First-principles data

In experiments on unstrained ZnSe (F-43m), the volume is 22.55 Å³/atom (diffraction). We ran HSE06 on the zinc selenide ZnSe (P4_2/mnm) (+1.5% biaxial strain in the (100) plane) and found that its volume is 24.6 Å³ per atom. We ran mBEEF on intermetallic AuAg4Zn4 (I4/mmm) and found that its volume is 15.8 Å³ per atom. Measurements on AsSU (P4/nmm) find a volume of 20.18 Å³/atom (diffraction). When AsSU (I4/mmm) is calculated with HSE06 (remark: doubtful), the volume is 21.5 Å³ per atom. We ran PET-OMat-S (machine-learned potential) on ReNi7 (P-6m2) and found that its volume is 11.2 Å³ per atom. We ran PBEsol on the barium cobalt oxide Ba2Co3O5 (Immm) and found that its volume is 13.1 Å³ per atom. We ran HISS on CuIrMo4TaW (Pmm2) (+3% biaxial strain in the (010) plane) and found that its volume is 15.7 Å³ per atom. As measured, EuZn (Pm-3m) has a volume of 27.61 Å³/atom (diffraction). When intermetallic EuZn (Pnma) is calculated with PET-OMat-S (machine-learned potential), the volume is 27.9 Å³ per atom. We ran HISS on AgNi2IO6 (R3) (+1% biaxial strain in the (0001) plane) (remark: not the ground state) and found that its volume is 11.6 Å³ per atom. We ran HSE06 on Cd2STe (Pmc2_1) and found that its volume is 30.1 Å³ per atom. We ran r2SCAN+D3(BJ) on GeSe10Ti4 (P-3m1) and found that its volume is 22.0 Å³ per atom. When Ag2Al2STe3 (P1) (P1 order with 42% unlike pairs) is calculated with PBEsol, the volume is 27.2 Å³ per atom. We ran MACE-MPA-0 (machine-learned potential) on intermetallic Lu4Co2Sn5 (C2/m) and found that its volume is 22.4 Å³ per atom. We ran MS0 on Al3Ga2N3P2 (R3m) and found that its volume is 14.2 Å³ per atom. We ran r2SCAN on the magnesium mercury zinc telluride MgHg4Zn2Te7 (Imm2) and found that its volume is 33.2 Å³ per atom. In the lab, Ir3W (P63/mmc) shows a volume of 14.35 Å³/atom (diffraction). When D019 Ir3W (P6_3/mmc) is calculated with PBEsol, the volume is 14.3 Å³ per atom. When intermetallic Ni2RhAl3 (P3m1) is calculated with r2SCAN+rVV10, the volume is 13.0 Å³ per atom.